DFT results

GGA-PBEsol gives FeCo2Sb (space group I4/mmm) a longitudinal speed of sound in a polycrystal of 5.205 km/s, a transverse speed of sound in a polycrystal of 2.512 km/s and an elastic Debye temperature of 360.9 K.
HSE gives MnTa₂Ti (space group P4/mmm) an elastic Debye temperature of 388.4 K.
GGA-PBEsol predicts that InNiRhZr (space group F4̄3m) has a density of states within about 0.2 eV of the Fermi level of 0.757 states/eV per atom, a mean Fermi velocity of 3.721 10⁵ m/s, a shear modulus (Hill average) of 42.08 GPa, a Young's modulus (Hill average) of 116.6 GPa, an elastic constant C11 of 194.4 GPa and an elastic constant C12 of 157.9 GPa.
r²SCAN predicts that SnCu₂O₂ (space group C2/c) has a lowest optical phonon at the zone centre (negative if imaginary) of 34.92 cm⁻¹.
GGA-PBEsol gives Ga5AlSb4As2 (space group P3m1) a bulk modulus of 53 GPa.
DSH predicts that YAl2B2N5 (space group Imm2) has a computed smallest direct gap of 2.836 eV.
r²SCAN predicts that SrCa2Ga4 (space group Immm) (+3.6% biaxial strain in the (001) plane) has a density of states within about 0.2 eV of the Fermi level of 0.529 states/eV per atom, an energy relative to the unstrained cell of 15.98 meV/atom and a mean in-plane stress, positive in tension of 2.576 GPa.
GGA-PBEsol predicts that Al₄Sr (space group I4/mmm) (remark: without LO-TO splitting) has a highest zone-center phonon frequency of 374 cm⁻¹.
PET-OMat-S (machine-learned potential) predicts that B₅N₂P₂As (space group I4̄m2) has a shear modulus (Hill average) of 160.0 GPa, a Young's modulus (Hill average) of 375.3 GPa, an elastic constant C11 of 406.0 GPa, an elastic constant C12 of 47.80 GPa, an elastic constant C13 of 103.0 GPa and an elastic constant C33 of 405.6 GPa.
Stillinger-Weber (force field) predicts that Hg3ZnSe2Te2 (space group R3m) has a lowest optical phonon at the zone centre (negative if imaginary) of 29.27 cm⁻¹.
HSE predicts that ScO₂ (space group C2/m) (ε = +3% along [100], all other strain components zero) has a lowest optical phonon at the zone centre (negative if imaginary) of 199.0 cm⁻¹.
r²SCAN gives PdNi2Sn4 (space group R-3m) (at 16 GPa) a lattice constant a of 4.001 Å, a lattice constant c of 25.88 Å, a density of 9.700 g/cm³, a mean distance to the nearest neighbour of 2.525 Å, a shortest distance from Pd to its first shell of neighbours of 2.557 Å and a longest distance from Pd to its first shell of neighbours of 2.673 Å.
PET-OMAD-S (machine-learned potential) predicts that Ru2PtAl3 (space group Cmmm) (at 4.5 GPa) has a volume of 13.1 Å³ per atom.
AM05 gives Zn₃PdSr (space group I4mm) a volume of 19.7 Å³ per atom.
GGA-PBEsol predicts that InGaN2 (space group P3m1) (-2% uniaxial strain along [0001]) has a lowest optical phonon at the zone centre (negative if imaginary) of 105.7 cm⁻¹.
r²SCAN predicts that Fe₁₀VMn (space group C2/m) (remark: doubtful) has a net magnetic moment of 2.21 μB per atom.
MACE-MPA-0 (machine-learned potential) predicts that Ni₅Mn (space group Cmmm) has a shear modulus (Hill average) of 91.12 GPa, a Young's modulus (Hill average) of 234.6 GPa, a Poisson's ratio (Hill average) of 0.287, a longitudinal speed of sound in a polycrystal of 5.969 km/s, a transverse speed of sound in a polycrystal of 3.262 km/s and an elastic Debye temperature of 483.2 K.
PET-OMAD-S (machine-learned potential) predicts that In₂BaH₂ (space group P3̄m1) has a formation energy of -0.39 eV per atom.
MACE-MPA-0 (machine-learned potential) gives GaBiO₃ (space group Cm) ((001) biaxial strain, ε = -1%) a volume of 13.6 Å³ per atom.
GGA-PBEsol gives BeZnSi₂As₄ (space group I4̄) (remark: without LO-TO splitting) a highest zone-center phonon frequency of 515 cm⁻¹.
HSE predicts that MgCdSeS (space group Pmm2) has a volume of 20.4 Å³ per atom.
MACE-MPA-0 (machine-learned potential) predicts that Cr₃W₂Si (space group Amm2) has a bulk modulus of 229 GPa.
HSE predicts that SnPbBa₂Se₃S (space group Pm) (ε = +2% along [001], all other strain components zero) has a computed smallest direct gap of 1.828 eV.
BEEF-vdW predicts that Al₉NiTi₂ (space group P1̄) has a volume of 15.6 Å³ per atom.
HSE gives RbScO2 (space group P63/mmc) a computed band gap of 5.09 eV.
GGA-PBEsol predicts that Y₂GaInN₄ (space group R3m) has a volume of 15.6 Å³ per atom.
PET-OMat-S (machine-learned potential) gives ScSi₂ (space group I4₁/amd) a volume of 17.4 Å³ per atom. Experimentally, ScSi2 (P6/mmm) has a volume of 14.97 Å³/atom (diffraction).
r²SCAN gives Hf₂SnSiO₈ (space group C2/m) a mean distance from the Hf site to its 6 nearest neighbours of 2.064 Å.
HSE predicts that CMo₂ (space group P3̄m1) has a lowest optical phonon at the zone centre (negative if imaginary) of 206.3 cm⁻¹.
GGA-PBEsol gives anduoite (RuAs₂) (uniaxial strain ε = +1% along [001]) a computed smallest direct gap of 0.786 eV.
MS-B86bl predicts that Sn₂Zn₂SSe₂Te (space group Pmm2) (remark: doubtful: it includes the strain energy of another functional's geometry) has a formation energy of -0.22 eV per atom.
HSE predicts that MgPtLa₂N (space group P4/mmm) has a bulk modulus of 90 GPa.